1. CrSnS2 (R-3m): DFT-LDA (remark: not the ground state) total magnetic moment per atom 0.70 μB per atom
2. Ca$_2$AlTaO$_6$ (#225): r2SCAN meta-GGA static dielectric constant κ 111.8; vs experimental value: Ca(Al0.5Ta0.5)O3 (alloy, perovskite, P21/c): static permittivity 20 (ceramic, microwave frequency)
3. monoclinic wolframite ScNbO$_4$: HSE06 hybrid DFT calculated bandgap 5.14 eV; vs experimental value: band gap 4.8 eV (monoclinic wolframite-type, powder, UV-vis diffuse reflectance)
4. ordered Ga$_{1.5}$Al$_{1.5}$PBi$_2$ (#156): GGA-PBEsol formation energy 0.01 eV/atom
5. La$_2$ZnPtO$_6$ (#148): r2SCAN meta-GGA lowest zone-centre optic mode frequency (negative when imaginary) 51.64 cm^-1, direction-averaged optical dielectric constant 5.824, orientationally averaged refractive index in the long-wavelength limit 2.413, Δn (n$_e$ − n$_o$) -0.086
6. RuNiCuGa (F-43m): vdW-DF2 average volume per atom 13.8 Å³/atom
7. CaAu4P2 (R-3m): HSE12 mean density of states in a window of roughly ±0.2 eV centred on E$_F$ 0.091 states/eV per atom
8. GaNbO4 (C2/m), +4.5% biaxial strain in the (010) plane, other dimensions held: PET-MAD-S 1.6 (machine-learned potential) (remark: without LO-TO splitting) top zone-centre optical mode 825 cm^-1
9. Ge2SnS2Se4 (P3m1): r2SCAN+D3(BJ)-ATM calculated bandgap 0.19 eV
10. BeB$_2$C$_2$ (#58): GGA-PBEsol bulk modulus K 170 GPa
11. ordered Mg$_{0.5}$Cd$_{0.5}$Se (#115): GGA-PBEsol G$_{VRH}$ 15.09 GPa, polycrystalline Young's modulus (Hill) 41.13 GPa, highest phonon frequency at q = 0 for the cell used in the calculation 285.7 cm^-1, ΔE$_{mix}$ vs. F$\bar{4}$3m MgSe and F$\bar{4}$3m CdSe 1.970 meV atom⁻¹, VRH Poisson's ratio 0.363, speed of sound (longitudinal, polycrystalline) 3.944 km s⁻¹
12. NaAg$_4$Br$_5$ (#139), +0.8% biaxial strain parallel to (001): HSE06 hybrid DFT average volume per atom 25.3 Å³/atom
13. Ga2AlPAs2 (I-4m2), +1.6% biaxial strain in the (001) plane: GGA-PBEsol average volume per atom 22.2 Å³/atom
14. VBiO$_5$ (#15): HISS average volume per atom 15.5 Å³/atom
15. Sr$_2$CdSb$_2$ (#36), uniaxial [001] strain of -1%: HSE06 hybrid DFT calculated bandgap 1.22 eV
16. CaTl2I4 (C2/m), at 1 GPa: MACE-MPA-0 (machine-learned potential) average volume per atom 41.0 Å³/atom